Simulation summary

At the PBEsol level, Mg₅PrLu₂ (space group I4/mmm) shows a mean atomic volume of 25.0 Å³ per atom.
According to rev-vdW-DF2, CTe₂ (space group Pbcn) has a mean atomic volume of 33.3 Å³ per atom.
When unstrained NaAlSe2 (C2/c) is measured, the volume is 24.88 Å³/atom (diffraction). According to HSE06, NaAlSe2 (space group I-42d) (+1.6% uniaxial strain along [110]) has a mean atomic volume of 26.4 Å³ per atom.
At the PBEsol level, Sr4In2Cu6Sn3Ge5 (space group Fmm2) shows a mean atomic volume of 20.6 Å³ per atom.
At the PBEsol level, Ba₂FePbO₆ (space group Fm-3m) (12 GPa) (remark: not the ground state) shows a mean atomic volume of 12.7 Å³ per atom.
As measured, Au (P63/mmc) has a volume of 17.77 Å³/atom (diffraction). At the r2SCAN level, hcp Au (space group P63/mmc) shows a mean atomic volume of 17.6 Å³ per atom.
At the PET-OMAD-S (machine-learned potential) level, Mg₃HgSSe₃ (space group Pm) shows a mean atomic volume of 25.8 Å³ per atom.
Experimentally, SrCuSeF (P4/nmm) has a volume of 18.25 Å³/atom (diffraction). According to PBEsol, SrCuSeF (space group P4/nmm) has a mean atomic volume of 17.6 Å³ per atom.
At the r2SCAN level, Cr₇Si (space group Pm-3) shows a mean atomic volume of 11.3 Å³ per atom.
According to r2SCAN+D3(BJ), Bi₄As₂S₃ (space group P-3m1) has a mean atomic volume of 26.3 Å³ per atom.
According to r2SCAN, Cs₄TaNb₃N₈ (space group P-4) has a mean atomic volume of 21.3 Å³ per atom.
According to BEEF-vdW, Mg₈Cu₅AuGe₂ (space group C2/m) has a mean atomic volume of 17.1 Å³ per atom.
According to PET-MAD-S 1.6 (machine-learned potential), Ta₆TiRu (space group I4/mmm) has a mean atomic volume of 17.2 Å³ per atom.
At the PBEsol level, SrLa2Cu3Ag3 (space group P-62m) (-0.8% uniaxial strain along [11-20]) shows a mean atomic volume of 22.3 Å³ per atom.
According to MACE-MPA-0 (machine-learned potential), La₃Ag₃Bi₄ (space group I-43d) has a mean atomic volume of 28.3 Å³ per atom.
According to Stillinger-Weber (force field), Hg4SSe2Te (space group R3m) (-1.5% biaxial strain in the (10-10) plane) has a mean atomic volume of 28.2 Å³ per atom.